How well do first-principles methods describe CH5NTeZn (Pbca)?

Volume
- calculated, r²SCAN+rVV10: 12.15 Å³/atom
- measured: 13.10 Å³/atom (293 K, diffraction)